Within r2SCAN, the (001) surface of Tl13Sb5O2 [P-1] (remark: on the second side of (001), nearest to O and Tl) is found to have an E_a(H2O* dissociation, r2SCAN) of 0.32 eV and a r²SCAN transition state energy for dissociative chemisorption of H2O of -0.26 eV.

Within r2SCAN, Er2ZrNi2 [R-3] (remark: 4f moments left out) is found to have a net magnetic moment μ of 0.00 μB per atom.

In the lab, HfOs (Pm-3m) shows a formation enthalpy of -93.4 kJ/mol. Within r2SCAN, HfOs [Pm-3m] is found to have a ΔH_f of -0.77 eV/atom.

ZrNb7In20 [Pmm2] was studied in r2SCAN, where its compression modulus equals 97 GPa.

Within r2SCAN, HfTiW4(100) [F-43m] is found to have a γ_surf of 3.36 J/m2.

When Li2WO4 (R-3) is measured, the optical gap is 4.1 eV (direct-transition Tauc fit, Kubelka-Munk Tauc plot). Li2WO4 [Fd-3m] was studied in GW (G₀W₀@r²SCAN), where its calculated E_gap equals 7.62 eV.

CoSi4(101) [I4/mmm] (spin-paired calculation) was studied in r2SCAN, where its vacuum work function equals 4.78 eV.

CuMg(SO4)F [P-1] was studied in r2SCAN, where its net magnetic moment μ equals 0.00 μB per atom.

Ge2TeS3 [I-4] was studied in r2SCAN, where its shear modulus G equals 14 GPa and its Young's modulus equals 35 GPa.

A neutral vacant O site in Li2Al2W3TeO16 [P2] (O-rich growth conditions) was studied in r2SCAN, where its ΔE_f equals 1.40 eV.

Experiment gives SrSiO3 (C2/c) a volume of 14.92 Å³/atom (293 K, diffraction). pseudowollastonite-type SrSiO3 was studied in r²SCAN+rVV10, where its V/N equals 14.7 Å^3/atom.

Within r²SCAN+U, KNi2Al2Ge2SbO12 [P-1] is found to have a V/N of 13.0 Å^3/atom.

AuSeO3 [P-1] was studied in HSE06, where its calculated E_gap equals 2.17 eV.

Mo4Cr4Mn4Si23(001) [C2] (spin-paired calculation) was studied in r2SCAN, where its γ_surf equals 1.99 J/m2.

fergusonite YNbO4 was studied in the study of doping limits (r²SCAN, against HSE06's band edges), where its n-type doping limit below the conduction band minimum equals 0.43 eV and its p-type Fermi level limit above E_v equals 1.25 eV.

Within r2SCAN, Gd6WO12 [R-3] is found to have a net magnetic moment μ of 0.00 μB per atom.